Computed values

Nb₂Ge (P4₂/mnm) / the learned potential PET-MAD, at its own relaxed structure and not DFT's / equilibrium volume predicted by a machine-learned interatomic potential: 16.87 Å³ per atom / MLFF-predicted E_form after MLFF relaxation: -0.326 eV atom⁻¹ / ΔE_MLIP vs. competing phases (all phases MLIP-relaxed): 180 meV/atom
ordered Sc₀.₅Ga₀.₅N (P3m1) / r2SCAN meta-GGA / density: 5.06 g/cc / decomposition energy ΔE_d (compound minus competing phases): 191 meV/atom / E_coh: 5.34 eV atom⁻¹
hexagonal Pd₂Ge / DFT (PBEsol) / bulk modulus B: 179 GPa
La₂BiS (P6₃/mmc) / r2SCAN meta-GGA / bulk modulus B: 63 GPa
WIr₃Si₄ (P2₁/m) / r2SCAN meta-GGA / formation energy per atom: -0.57 eV atom⁻¹
FeCrO₃ (R3̄) / r2SCAN+U / theoretical E_g (direct): 2.02 eV [expt.: FeCrO3 (alloy, R-3c): band gap = 1.67 eV (diffuse reflectance at room temperature)]
MnFe₂O₄ (Pc) / r2SCAN+U / theoretical E_g (direct): 2.64 eV
RuWO5 (C2/m) / r2SCAN+rVV10 (remark: the magnetic order is undecided) / magnetic moment per atom: 0.05 Bohr magnetons per atom
CoIr₂Te₄ (Fd3̄m) / HSE06 hybrid DFT (remark: the magnetic order is undecided) / highest magnetic moment on any atom: 2.49 Bohr magnetons / magnetisation μ_0M: 0.00 T / energy by which FM order is favored over the best competing order: -57 meV per magnetic atom
ScTa₃N₆ (Ia3̄) / r2SCANh / V/N: 11.7 Å³ per atom
Ni2Pd4CuAg (P4/mmm), double counting: fixed, bands: pbesol, kelvin: 600 / PBEsol+DMFT at 600 K with a fixed double counting / DMFT magnetic-ion character of the band-edge states (lesser of the two edge values, 0 if there is no gap or a broad band defines it): 0.00 %
Sr₂Bi₂NiMnGe₂O₁₂ (Cc) / r2SCAN meta-GGA / density: 7.54 g/cc / decomposition energy ΔE_d (compound minus competing phases): 78 meV/atom / E_coh: 4.84 eV atom⁻¹